Computed values

In₆P₃Sb₂As in C2/m, no. 12 by GGA-PBEsol => E_form -0.01 eV/atom
Zr₅Zn in P6̄2m, no. 189 by rVV10 (remark: doubtful: it includes the strain energy of another functional's geometry) => E_form 0.00 eV/atom
Zr₂Cu₃Si in R3̄m, no. 166 by GGA-PBEsol => E_form -0.38 eV/atom
Rb₂AgNbO₄ in I4̄2m, no. 121 by r²SCAN => E_form -1.94 eV/atom
SnCGeSi₅ in Pmm2, no. 25 by r²SCAN => E_form 0.29 eV/atom
HfAl₂ in P6/mmm, no. 191 by vdW-DF3-opt2 => E_form -0.35 eV/atom
TaWTi₂C₄ in P3m1, no. 156 by PET-OMat-S (machine-learned potential) => E_form -0.22 eV/atom
TiCu₂ in P6/mmm, no. 191 by PET-OMAD-S (machine-learned potential) => E_form -0.13 eV/atom
Au₄Te₂SeS in Cm, no. 8 by vdW-DF3-opt1 (remark: doubtful: it includes the strain energy of another functional's geometry) => E_form 0.09 eV/atom
ordered In₀.₅Al₀.₅O in Pna2₁, no. 33 by SevenNet-0 (machine-learned potential) => E_form -2.12 eV/atom
Hf₄NiAl in I422, no. 97 by GGA-PBEsol => E_form -0.26 eV/atom
Cd2ZnSeTe2 in Cm by PET-MAD-S 1.6 (machine-learned potential) => E_form -0.65 eV/atom
VTa₅Pt₂ in P4̄m2, no. 115 by HSE06 (remark: doubtful: it includes the strain energy of another functional's geometry) => E_form -0.54 eV/atom
CdMg₆S₇ in R3m, no. 160 by r²SCAN => E_form -1.54 eV/atom
NbAuAl2 in P4/mmm by r²SCAN => E_form -0.46 eV/atom
FeSi-type RhGe by GGA-PBEsol => E_form -0.56 eV/atom; vs observed: RhGe (Pnma): formation enthalpy = -110 kJ/mol (by direct synthesis calorimetry)